monoclinic Sn4Si3C (space group #6) was studied in revTPSS, where its density of states within about 0.2 eV of the Fermi energy equals 0.302 states/eV per atom.
Within PBEsol, rhombohedral AsGaSe2Te (space group #160) is found to have a density of states within about 0.2 eV of the Fermi energy of 0.142 states/eV per atom.
NaGaS2 (space group P-6m2) was studied in r²SCAN+D3(BJ), where its density of states within about 0.2 eV of the Fermi energy equals 0.610 states/eV per atom.
orthorhombic NiPtGeSi (space group #31) (using the IrPtGeSi cell parameters) was studied in PBEsol, where its density of states within about 0.2 eV of the Fermi energy equals 0.341 states/eV per atom.
tetragonal KMnP (space group #129) (ε_biax = +3% in the (001) plane) was studied in LDA (remark: not the ground state), where its density of states within about 0.2 eV of the Fermi energy equals 0.923 states/eV per atom, its DOS spin polarization near E_F equals -56.63 % and its maximum spin magnetic moment on a single atom equals 1.660 Bohr magnetons. Experimentally, unstrained KMnP (P4/nmm) has an ordered moment of 3.96 μB (powder, for Mn, 12 K, neutron diffraction).
Within SCAN, PtNiGe2 (space group Pmc21) is found to have a density of states within about 0.2 eV of the Fermi energy of 0.268 states/eV per atom.
Within r²SCAN+D3(BJ)-ATM, Zr2Pd3AlCl2 (space group I-4m2) is found to have a density of states within about 0.2 eV of the Fermi energy of 0.466 states/eV per atom.
hexagonal TaReS4 (space group #187) was studied in LDA, where its density of states within about 0.2 eV of the Fermi energy equals 0.718 states/eV per atom.
monoclinic TaNbMo2 (space group #10) (uniaxially strained by +3.6% along [100], zero transverse strain) was studied in PBEsol, where its density of states within about 0.2 eV of the Fermi energy equals 0.685 states/eV per atom, its Fermi velocity averaged over the Fermi surface equals 5.939 10⁵ m/s, its E(ε) − E(0) equals 17.49 meV per atom and its uniaxial stress (tension positive) equals 9.664 GPa.
Within r2SCAN, cubic NaS (disodium disulfide) (space group #225) is found to have a density of states within about 0.2 eV of the Fermi energy of 1.795 states/eV per atom and a Fermi velocity averaged over the Fermi surface of 2.104 10⁵ m/s.
hexagonal IrRhPt6 (space group #187) (ε_biax = -2.4% in the (0001) plane) was studied in PBE, where its density of states within about 0.2 eV of the Fermi energy equals 1.644 states/eV per atom.
monoclinic SnGeS2Te2 (space group #6) (external pressure of 6 GPa) was studied in PBE+D3(BJ), where its density of states within about 0.2 eV of the Fermi energy equals 0.420 states/eV per atom.
L12 FePt3 (space group Pm-3m) was studied in WC (remark: not the ground state), where its density of states within about 0.2 eV of the Fermi energy equals 1.082 states/eV per atom, its Fermi velocity averaged over the Fermi surface equals 3.232 10⁵ m/s, its DOS spin polarization near E_F equals -36.88 % and its maximum spin magnetic moment on a single atom equals 3.288 Bohr magnetons. Experiment gives it an ordered moment of 3.3 μB (for Fe).
Within PBE, cuprostibite (dicopper antimonide) (ε_biax = +1.5% in the (001) plane) is found to have a density of states within about 0.2 eV of the Fermi energy of 0.319 states/eV per atom, an E(ε) − E(0) of 3.130 meV per atom and a ⟨σ_∥⟩ (tension positive) of 1.748 GPa.
NbWMoS6 (space group Cm) (+2% biaxial strain in the (100) plane) was studied in GFN1-xTB (tight binding), where its density of states within about 0.2 eV of the Fermi energy equals 0.643 states/eV per atom.
Within PBE, orthorhombic SnGeO2S2 (space group #65) (remark: doubtful) is found to have a density of states within about 0.2 eV of the Fermi energy of 0.130 states/eV per atom.